DFT results

When Ba6SnO8 in Fm-3m is calculated with rigid-ion Morse (force field), the shear modulus (VRH average) is 32.58 GPa, the Young's modulus (Voigt–Reuss–Hill average) is 82.28 GPa, the elastic modulus C11 is 117.9 GPa, the elastic modulus C12 is 27.80 GPa, the elastic modulus C44 is 26.17 GPa and the VRH Poisson's ratio is 0.263.
We ran SevenNet-0 (machine-learned potential) on orthorhombic AgFeSnSe4 in Imma (+2% biaxial strain parallel to (001)) and found that its strain energy is 2.876 meV atom⁻¹ and its mean in-plane stress σ_∥ (positive = tensile) is 1.010 GPa.
We ran DFT-r2SCAN on Mg2ScCrO6 in C2/m (on the lattice of Mg2ScMoO6) and found that its net magnetic moment μ is 0.1 μ_B/atom.
When trigonal Sc2GaF9 in P-3m1 (-3.6% [0001] uniaxial strain, lateral dimensions fixed) is calculated with DFT-HSE06, the theoretical minimum direct band gap is 9.262 eV and the axial stress under uniaxial loading (tensile positive) is -5.082 GPa.
When tetragonal YRh2B2C in I4/mmm (at a pressure of 20 GPa) is calculated with DFT-r2SCAN, the D(E) averaged from about 0.2 eV below to about 0.2 eV above E_F is 0.300 states/eV per atom.
We ran DSH on molybdite (MoO3) and found that its theoretical band gap is 3.9 eV. Experimentally, it has a band gap of 2.8 eV (powder, diffuse reflectance).
We ran DFT-r2SCAN on tetragonal BeZnO2 in I-42d and found that its enthalpy of formation is -2.3 eV atom⁻¹.
We ran DFT-HSE06 on Ta2SnO6 in C2/c (at 5 GPa) (remark: doubtful) and found that its effective mass of electrons is 1.50 mₑ.
We ran DFT-PBEsol on rhombohedral BaNiCl6 in R-3m (at a pressure of 1 GPa) and found that its theoretical band gap is 0.0 eV.
When monoclinic Mg2Zr3O8 in C2/m is calculated with DFT-r2SCAN (remark: doubtful), the directionally averaged hole effective mass (harmonic mean) is 1.820 mₑ.
We ran MS-B86bl on orthorhombic Re5In in Cmmm and found that its enthalpy of formation is 0.4 eV atom⁻¹.
We ran HSEsol on trigonal BaSrMgH6 in P3m1 and found that its theoretical minimum direct band gap is 3.826 eV.